{"compound": "CNTi2", "space_group": "P4/mmm", "system": "+3% equibiaxial strain in (001)", "method": "MACE-MPA-0 (machine-learned potential)", "V/N [A^3/atom]": 10.3}
{"compound": "PtS2Se2Zr", "space_group": "C2/m", "system": "-0.5% equibiaxial strain in (100)", "method": "CHGNet 0.3.0+D3(BJ) (machine-learned potential)", "V/N [A^3/atom]": 20.3}
{"compound": "cubic AlLaO3", "system": "+1% equibiaxial strain in (111)", "measured": "unstrained AlLaO3 (Pm-3m): volume = 11.11 Å³/atom (diffraction)", "method": "r2SCAN", "V/N [A^3/atom]": 11.0}
{"compound": "BIn3P4", "space_group": "P-43m", "system": "2 GPa", "method": "PBE", "V/N [A^3/atom]": 21.4}